Simulation summary

Within r²SCAN+D3(BJ), the point defect v_Sb^× (site 3 of 3) in BiSb3SeTe5 (#8) (30-atom supercell) is found to have a theoretical largest eigenvalue gap in the neighborhood of the Fermi level of 0.298 eV and a theoretical HOMO-LUMO energy gap ΔEHL of 0.000 eV.

A nanosheet of ordered Hf0.5Ti0.5S2 was studied in DFT-PBE, where its theoretical largest eigenvalue gap in the neighborhood of the Fermi level equals 0.489 eV and its theoretical HOMO-LUMO energy gap ΔEHL equals 0.489 eV.

Within RPBE, the point defect Ag_Si in ordered Ge0.5Si0.5O2 (#20) (1 out of 4) is found to have a theoretical largest eigenvalue gap in the neighborhood of the Fermi level of 1.873 eV and a theoretical HOMO-LUMO energy gap ΔEHL of 0.000 eV.

Within DFT-r2SCAN, the point defect v_As^× (site 2 of 5) in ordered AlP0.375As0.625 (#6) (32-atom supercell) (remark: doubtful: the moment doesn't fit the electron count, so bands are partly filled on this k-mesh) is found to have a theoretical largest eigenvalue gap in the neighborhood of the Fermi level of 0.479 eV and a theoretical HOMO-LUMO energy gap ΔEHL of 0.000 eV.

The point defect v_S^× in SSeZr (#74) (24-atom supercell) was studied in GFN1-xTB (tight binding), where its theoretical largest eigenvalue gap in the neighborhood of the Fermi level equals 0.254 eV and its theoretical HOMO-LUMO energy gap ΔEHL equals 0.146 eV. As measured, undoped SSeZr (alloy, P-3m1) has a band gap of 1.32 eV (optical absorption).

Within HSE03, W2Se3Te (P3m1) is found to have a theoretical largest eigenvalue gap in the neighborhood of the Fermi level of 1.045 eV and a theoretical HOMO-LUMO energy gap ΔEHL of 1.045 eV.

Within PBE+D3, a neutral C vacancy (4-fold site) in SnSi2C3 (Imm2) (30-atom cell) is found to have a theoretical largest eigenvalue gap in the neighborhood of the Fermi level of 0.897 eV and a theoretical HOMO-LUMO energy gap ΔEHL of 0.414 eV.

Al6As2PSb3 (#6) was studied in LAK, where its theoretical largest eigenvalue gap in the neighborhood of the Fermi level equals 1.192 eV and its theoretical HOMO-LUMO energy gap ΔEHL equals 1.192 eV.